Simulation summary

## MgCd₂Zn₂S₅ (#44), +1% biaxial strain in the (001) plane, other dimensions held
hybrid DFT (HSE06) results
⟨dNN⟩: 2.451 Å
shortest center-to-vertex distance in the Cd coordination polyhedron: 2.543 Å
largest Cd–ligand distance in the first coordination shell: 2.548 Å

## MgAg2SnSe4 (I-42m), +0.5% biaxial strain in the (100) plane
HSEsol results
lowest Γ-point phonon frequency excluding acoustic modes (imaginary reported as negative): 38.05 cm^-1

## GdTeCl (#129)
DFT (PBEsol) results
remark: doubtful: the gap is so narrow that the bands may be inverted
average electron effective mass: 0.62 m_0

## Sc₄AsSe₃ (#65), +2% biaxial strain in the (001) plane
DFT (PBEsol) results
electronic density of states near the Fermi level (within about 0.2 eV): 0.470 states/eV per atom
E_strained − E_unstrained: 7.530 meV atom⁻¹
⟨σ∥⟩ (tension positive): 3.025 GPa

## Ga₂Sc₂AlN₅ (#160), at 12 GPa
DFT (PBEsol) results
atomic volume: 9.4 A^3/atom

## YSc3O8 (Cm), -0.8% biaxial strain in the (010) plane
hybrid DFT (HSE06) results
calculated Eg: 5.39 eV

## In4GaP3Bi2 (Imm2)
DFT (PBEsol) results
atomic volume: 28.8 A^3/atom

## post-perovskite magnesium metagermanate
hybrid DFT (HSE06) results
calculated Eg: 4.73 eV
lab value: MgGeO3 (Pbca): optical gap = 5.68 eV (polycrystal, 295 K, diffuse reflectance)

## Sr₂CdAsSb (#36)
optB88-vdW results
remark: doubtful: it includes the strain energy of another functional's geometry
enthalpy of formation: -0.97 eV/atom

## GeSi₃ (#63)
GFN1-xTB (tight binding) results
atomic volume: 22.6 A^3/atom

## Ti₂VSi₂Ge (#65)
DFT-LDA results
remark: doubtful: it includes the strain energy of another functional's geometry
enthalpy of formation: -0.49 eV/atom

## CaThIBr5 (P1)
r²SCAN+D3(BJ) results
enthalpy of formation: -2.20 eV/atom